Calculated properties

PBE+D3(BJ) run on HfTaS₂Se₂ in Pm, No. 6, ε_biax = +1.5% in the (100) plane finished: V/N = 22 Å³ per atom
PBEsol run on MnFeTi2O6 in R3 finished: enthalpy of formation = -2.3 eV per atom
PET-OMat-S (machine-learned potential) run on Ti₂CTe₂ in I4/mmm, No. 139 (remark: doubtful: it includes the strain energy of another functional's geometry) finished: enthalpy of formation = -0.5 eV per atom
MACE-MPA-0 (machine-learned potential) run on zinc-blende ZnSe in F-43m, -1.5% biaxial strain in the (001) plane (remark: without LO-TO splitting) finished: highest-frequency Γ mode without LO–TO splitting = 198 cm⁻¹; vs experimental value: unstrained ZnSe (zincblende, F-43m): highest zone-centre phonon 207 cm⁻¹ (Raman scattering)
LDA run on Al₂NAs in Pmn2₁, No. 31, uniaxial [100] strain of +2% finished: V/N = 15 Å³ per atom
LAK run on HfTi3Si4 in Pmn21, Pmn21 order with 20% unlike pairs finished: electronic DOS in a window of about ±0.4 eV centered on the Fermi energy = 0.331 states/eV per atom
PBE run on NiMg in Pm3̄m, No. 221 (remark: doubtful) finished: mean magnitude of the group velocity on the Fermi surface = 4.723 10⁵ m/s
PBEsol run on germania in P6₃/mmc, No. 194 finished: V/N = 21 Å³ per atom; vs experimental value: GeO2 (P42/mnm): volume 9.21 Å³/atom (diffraction)
PBEsol run on PbSi5 in P3m1 finished: V/N = 23 Å³ per atom
PBEsol run on Au4InBi in R3 finished: V/N = 20 Å³ per atom
PBE run on ordered Hf₀.₂₅Ti₀.₇₅O₂ in Immm, No. 71, uniaxial [010] strain of -0.75% finished: hole effective mass (harmonic mean over directions) = 2.531 m0, E(ε) − E(0) = 0.747 meV per atom, uniaxial stress (tension positive) = -2.772 GPa
r2SCAN run on CrFeBAs in Pmn2₁, No. 31, lattice fixed to that of CrFeBP finished: magnetic moment = 0.6 μ_B/atom